First-principles data

Ba₂Zn₂I (space group R3̄m); r²SCAN+rVV10; mean atomic volume: 34.4 A^3/atom
CsCu2NbTe4 (space group Pna21); r²SCAN+rVV10; mean atomic volume: 31.7 A^3/atom
Mg₃Bi₂ (space group R3̄c); r²SCAN+rVV10; mean atomic volume: 28.5 A^3/atom
V₂W₂Mo₅ (space group P1̄); r2SCAN meta-GGA; mean atomic volume: 15.2 A^3/atom
MgFeAlO₄ (space group Imma); r²SCAN+U; mean atomic volume: 9.9 A^3/atom
K₂Pt(NO₂)₄Br₂ (space group P2₁/c); r2SCAN meta-GGA; mean atomic volume: 16.9 A^3/atom
TaCr₃Al₂C₂ (space group P3m1); r2SCAN meta-GGA; mean atomic volume: 12.2 A^3/atom
CaMgZn₂Al (space group I4̄m2); r2SCAN meta-GGA; mean atomic volume: 20.6 A^3/atom
Sr₂RhCuAl₄ (space group Amm2); r2SCAN meta-GGA; mean atomic volume: 21.8 A^3/atom
RbAu3Se2 (space group P-3m1); r²SCAN+rVV10; mean atomic volume: 27.8 A^3/atom; vs expt.: volume = 28.17 Å³/atom (diffraction)
SnAs2O4 (space group P21/c); r2SCAN meta-GGA; mean atomic volume: 16.9 A^3/atom
Ti₂Ru₃Sn (space group P4/mmm); r2SCAN meta-GGA; mean atomic volume: 15.1 A^3/atom